Computed values

formula, symmetry, experiment, functional, remark, result
ZrLiGe, #189, -, DFT-r2SCAN, -, largest atomic moment 0.40 μB; magnetisation 0.00 T; size of the spin polarisation at Fermi level 0.0 %; lead of parallel spins over the best other order -11 meV per magnetic atom
ZnRuCoB2, #38, -, r2SCAN+rVV10, -, largest atomic moment 0.97 μB; magnetisation 0.00 T; size of the spin polarisation at Fermi level 0.0 %; lead of parallel spins over the best other order -4 meV per magnetic atom
NiLaNH, #131, -, DFT-r2SCAN, -, largest atomic moment 0.43 μB; magnetisation 0.00 T; size of the spin polarisation at Fermi level 0.0 %; lead of parallel spins over the best other order -11 meV per magnetic atom
Co3Gd2B6, #65, -, DFT-r2SCAN, -, largest atomic moment 6.96 μB; magnetisation 0.00 T; size of the spin polarisation at Fermi level 0.0 %; lead of parallel spins over the best other order -13.8 meV per magnetic atom
FeMn2SbO6, #148, "saturation moment per atom = 0.435 μB (ilmenite-type, Fe/Sb disordered, ceramic, 10 K, SQUID magnetometry)", r2SCAN+U, -, largest atomic moment 4.11 μB; magnetisation 0.00 T; lead of parallel spins over the best other order -52 meV per magnetic atom
Ti2CrTe4, #12, -, r2SCAN+rVV10, -, largest atomic moment 3.59 μB; magnetisation 0.40 T; size of the spin polarisation at Fermi level 99 %; lead of parallel spins over the best other order 16 meV per magnetic atom
Ba2N3, #2, -, r2SCAN+rVV10, the magnetic order is undecided, largest atomic moment 0.04 μB; magnetisation 0.05 T; size of the spin polarisation at Fermi level 8 %
CoLiP, #129, -, DFT-PBE, -, largest atomic moment 0.29 μB; magnetisation 0.09 T; size of the spin polarisation at Fermi level 49 %; lead of parallel spins over the best other order 2 meV per magnetic atom